Calculated properties

Pb2BeMgAs4 (I-4); DFT-LDA; volume: 25.0 Å³ per atom
Y3MgO (Pm-3m); DFT (PBEsol); volume: 21.8 Å³ per atom
Hf2In2N (R-3m), at 12 GPa; r2SCAN meta-GGA; volume: 17.2 Å³ per atom
InAlNa2H8 (Amm2); r²SCAN+D3(BJ)-ATM; volume: 13.7 Å³ per atom
InRb3H6 (Fm-3m); PET-OMat-S (machine-learned potential); volume: 20.1 Å³ per atom
β-InSe, -0.5% [11-20] uniaxial strain; r²SCAN+D4; volume: 29.9 Å³ per atom
Nb3W2C5 (P-6m2); r²SCAN+rVV10; volume: 11.0 Å³ per atom
AuNaCs2O (P4/mmm); PBEsol+D3; volume: 29.4 Å³ per atom
SnTe (R-3m), under biaxial strain of -0.75% in the (0001) plane; r²SCAN+rVV10; volume: 33.3 Å³ per atom; vs lab value: unstrained SnTe (Fm-3m): volume 31.45 Å³/atom (diffraction)
Fe3MnCo4 (Im-3m); PET-OMat-S (machine-learned potential); volume: 11.6 Å³ per atom
In3GaAlAs5 (Cm); B3LYP; volume: 27.2 Å³ per atom
A15 PtV3, -1.5% [110] uniaxial strain; HSE06 hybrid DFT; volume: 13.4 Å³ per atom; vs lab value: unstrained PtV3 (Pm-3n): volume 13.89 Å³/atom (diffraction)
SnCu2BeTe4 (I-4), -2.4% [100] uniaxial strain; MACE-MPA-0 (machine-learned potential); volume: 27.6 Å³ per atom
CuTi4 (I4/m); vdW-DF-cx; volume: 15.6 Å³ per atom
Sb2Te2O7 (C2/m); r²SCAN+rVV10; volume: 15.9 Å³ per atom
Be5S4Te (I-4m2); DFT-LDA; volume: 15.2 Å³ per atom
Bi2SrO4 (C2/m), under biaxial strain of +0.75% in the (100) plane; HSE06+D3(BJ); volume: 17.4 Å³ per atom
Hf2N2O (I4/mmm); TM; volume: 17.2 Å³ per atom
Zn2HgCdS4 (Cm), +0.75% [010] uniaxial strain; Stillinger-Weber (force field); volume: 22.3 Å³ per atom
ZrTi2C (C2/m); DFT (PBEsol); volume: 15.2 Å³ per atom
Zr4Te3Se (I4mm); vdW-DF3-opt1; volume: 23.5 Å³ per atom
Ni2Y2Te (P-6m2), under biaxial strain of -1% in the (0001) plane; HSEsol+SOC; volume: 21.4 Å³ per atom
Mo2Co (I4/mcm); rVV10; volume: 14.4 Å³ per atom
AlHg2AuS4 (I-42m); HSE06 hybrid DFT; volume: 23.3 Å³ per atom
h-BN (P63/mmc), at 2 GPa; r²SCAN+rVV10; volume: 8.4 Å³ per atom; vs lab value: BN (P63/mmc) at ambient pressure: volume 9.04 Å³/atom (diffraction)
Sb8Te3S9 (Pm); r²SCAN+D3(BJ); volume: 26.9 Å³ per atom
ZrNa2As2 (P-3m1); PET-OMat-S (machine-learned potential); volume: 23.6 Å³ per atom
SnGe6C (P3m1); r2SCAN meta-GGA; volume: 21.5 Å³ per atom
K2S (Fm-3m), +3% uniaxial strain along [111]; WC; volume: 33.1 Å³ per atom; vs lab value: unstrained K2S (Fm-3m): volume 33.65 Å³/atom (diffraction)
Pd2AuAl (P4/mmm); LAK; volume: 16.2 Å³ per atom
NdTeSe2O (P4/nmm); DFT (PBEsol); volume: 22.0 Å³ per atom
Mg2SnZn2O5 (R3m); BEEF-vdW; volume: 13.7 Å³ per atom